With r2SCAN, we obtain for Li6ZnGa2 [Cmcm] a formation energy from the elements of -0.3 eV atom⁻¹. Calculations on Ga(NH3)3F3 [P2_1/c] with r²SCAN+rVV10 yield a formation energy from the elements of -1.1 eV atom⁻¹. With PBEsol, we obtain for Zr5Ge3 [P6_3/mcm] a bulk modulus K of 132 GPa. Experimentally, ZrSb2 (Pnnm) has a volume of 24.13 Å³/atom (diffraction). With r2SCAN, we obtain for ZrSb2 [Pnnm] a mean atomic volume of 25 Å³/atom. With the study of a defect (r²SCAN, against HSE06's band edges), we obtain for Cr at the Na position in NaB3 [P4/mbm] an E_f(defect) at E_F = (E_V + E_C)/2 for the most favorable chemical potentials of 2.22 eV and an E_form (lowest-energy defect site, midgap E_F, growth conditions favouring the defect) of 2.22 eV. Calculations on Co(C5H3ON4)(N3)·H2O [P21/c] (scheme: MBD-FI, parts: layers) with HSE06+TS (on r²SCAN+rVV10's structures) yield a HSE06+TS exfoliation energy of 32.3 meV/Å^2. With BEEF-vdW, on RPBE's structures, we obtain for the (301) facet of Pt8Ge [I4/mmm] an E_ads of CO (BEEF-vdW) of -1.50 eV. Calculations on K3GdF6 [P2_1/c] with r2SCAN yield a formation energy from the elements of -3.5 eV atom⁻¹. In experiments on LaBO3 (high-temperature monoclinic, P21/m), the density is 5.06 g/cm³ (directly measured density). Calculations on LaBO3 [Pnma] with HSE06 yield a calculated smallest direct gap of 6.70 eV, a calculated band gap with SOC of 6.67 eV, a ρ of 5.31 g/cc and a decomposition energy (negative if stable) of -62 meV per atom. Calculations on the (041) surface of Pd5Al2Si [Pbam] with r2SCAN yield a WF of 4.9 eV. Calculations on a dilute P solute in Zr2AlC MAX phase [P63/mmc] with r2SCAN yield an E_sol(P_C) of -1.75 eV, an E_sol(P_C) at the solubility limit of 1.35 eV and a ΔV per P-for-C substitution of 10.7 Å^3. With r2SCAN, we obtain for CuBe2GaS4 [I-4] a mean atomic volume of 16 Å³/atom.